At the SevenNet-0 (machine-learned potential) level, PrOCl (praseodymium oxide chloride) (P4/nmm) (ε_biax = -1.5% in the (001) plane) shows a strain-induced change in total energy of 3.178 meV per atom and an avg. in-plane stress (+ = tension) of -1.771 GPa. At the LDA+SOC level, VWGe4 (Pmc2_1) shows a density of electronic states g(E) within roughly 0.4 eV on either side of the Fermi level of 0.417 states/eV per atom. At the rev-vdW-DF2 level, AlB2N3 (C2/m) shows a volume per atom of 10 A^3/atom. At the RPBE level, parascandolaite (potassium magnesium trifluoride) (ε_biax = -1% in the (110) plane) shows an avg. in-plane stress (+ = tension) of -1.269 GPa. According to MACE-MPA-0 (machine-learned potential), Pb4Ge2Se4TeS (Amm2) has a volume per atom of 29 A^3/atom. At the r2SCAN meta-GGA level, MgZnO2 (R-3m) (ε = +2% along [0001], all other strain components zero) shows a total (electronic + ionic) dielectric constant of 18. At the WC level, AgCuPtSn (F-43m) shows a volume per atom of 16 A^3/atom. According to r2SCAN meta-GGA, W (Im-3m) (-3% biaxial strain in the (001) plane) has a volume per atom of 15 A^3/atom. Experimentally, unstrained W (Im-3m) has a volume of 15.85 Å³/atom (298 K, diffraction). According to DFT (PBEsol), In4Ga2NAs5 (C2) has an average nearest-neighbor distance at the 4-coordinate N site of 2.138 angstrom. According to PET-OMat-S (machine-learned potential), ZrTaTi2Si4 (Cmmm) has a volume per atom of 16 A^3/atom. According to DFT (PBE), YSc2InN4 (I4/mmm) (-0.8% strain applied along the [110] axis) (remark: doubtful) has a directionally averaged hole effective mass (harmonic mean) of 0.436 mₑ. According to DFT (PBEsol), LaYAl2O6 (I-42m) (ε_biax = +1% in the (100) plane) has an electron band mass of 0.64 mₑ. According to SCAN, ScLuTa2O8 (P2) (remark: doubtful: the cell isn't fully relaxed) has an electron band mass of 1.71 mₑ. At the PBE+D3(BJ) level, BiSb3SeTe5 (R3m) (-1.5% strain applied along the [001] axis) (remark: doubtful: the gap is so narrow that the bands may be crossed or inverted) shows a theoretical Eg of 0.1 eV. At the revPBE level, Cs3LuI3Br3 (R3m) (pressurized to 1 GPa) shows a theoretical Eg^dir of 3.992 eV. According to r2SCAN meta-GGA, Ruddlesden-Popper distrontium titanate has a volume per atom of 14 A^3/atom. In experiments on Sr2TiO4 (I4/mmm), the volume is 13.58 Å³/atom (diffraction). At the PET-OMAD-S (machine-learned potential) level, famatinite Cu3SbS4 (I-42m) (ε_biax = +1% in the (001) plane) shows a strain-induced change in total energy of 0.672 meV per atom and an avg. in-plane stress (+ = tension) of 0.580 GPa. At the HSE06@PBE level, SnGeSi2O8 (P1) (+1.5% uniaxial strain along [001]) shows a theoretical Eg of 5.2 eV. According to MACE-MPA-0 (machine-learned potential), HfZrTi2S8 (Pm) has a G_VRH of 33.07 GPa and a VRH Young's modulus of 86.21 GPa. At the DFT (PBEsol) level, Sc3Zn2CdGa3O12 (Cm) shows a lattice constant a of 5.721 angstrom, a unit-cell parameter b of 9.904 angstrom, a c of 8.792 angstrom, a ρ of 5.322 g/cc, a mean nearest-neighbor separation of 1.977 angstrom and a lattice angle β of the conventional cell of 102.6 deg. At the revPBE+D3(BJ) level, CdZn3S4 (P3m1) (+6.75% shear strain between [0001] and [11-20]) shows a directionally averaged hole effective mass (harmonic mean) of 0.572 mₑ. According to DFT (PBEsol), SnSiO4 (Cmmm) has a volume per atom of 10 A^3/atom. According to r²SCAN+SOC, HfAg (P4/nmm) has a volume per atom of 19 A^3/atom. At the DFT (PBE) level, FeNi (P3m1) (on the lattice of RuNi) shows a theoretical Eg of 0.0 eV.